DFT results

optB88-vdW gives NbMo2WSe8 (Pmm2) (+1.5% biaxial strain in the (010) plane, other dimensions held) a density of states N(E) averaged over approximately E_F ± 0.4 eV of 0.335 states/eV per atom.

PET-MAD-S 1.6 (machine-learned potential) predicts that alpha-TiPd (+4.5% uniaxial strain along [010]) has a strain energy of 14.75 meV per atom and a σ (uniaxial, tension positive) of 5.795 GPa.

DFT (PBE) predicts that VTiNbO6 (Cm) (-3% biaxial strain in the (001) plane) has a magnetization M of 0.22 μB per atom.

DFT (PBEsol) gives TlAlAs2 (P4/mmm) (at 4.5 GPa) (remark: without LO-TO splitting) a maximum zone-center phonon frequency (no LO-TO splitting) of 226 cm-1.

DFT (PBE) predicts that AgCu2Al (F-43m) has a formation enthalpy of -0.07 eV atom⁻¹.

DFT (PBE) gives Al4P3As (Amm2) (-1% biaxial strain in the (001) plane) an atomic volume of 21.3 Å³/atom.

Tersoff (force field) gives SiGe (Imm2) an atomic volume of 21.3 Å³/atom.

r²SCAN+rVV10 predicts that TaMoS3Te (P3m1) has a volumetric mass density of 6.768 g/cm3, a mean distance to the closest neighbouring atom of 2.494 angstrom, a cell length a of 3.342 angstrom, a lattice constant c of 12.70 angstrom and an average nearest-neighbor distance at the 6-coordinate Mo site of 2.565 angstrom.

PBE0@PBE gives MgZnO2 (Cm) (-1.5% uniaxial strain along [100]) a calculated smallest direct gap of 4.319 eV. Measurements on MgZnO2 (alloy, P63mc) find a band gap of 4.5 eV (film).

DFT (r2SCAN) predicts that Zr2CSn MAX phase (P6_3/mmc) (+1.5% biaxial strain in the (0001) plane, other dimensions held) has a mean distance to the closest neighbouring atom of 2.533 angstrom, a minimum distance from Zr to its nearest neighbors of 2.335 angstrom and a longest Zr–X distance (X = first-shell neighbor) of 2.335 angstrom.

DFT (PBEsol) gives NiAu (C2/m) (-1% biaxial strain in the (100) plane) (remark: doubtful) a strain energy of 2.592 meV per atom.

r²SCAN+rVV10 gives La2TiGaO6 (P4/mmm) (at 5 GPa) an atomic volume of 11.6 Å³/atom.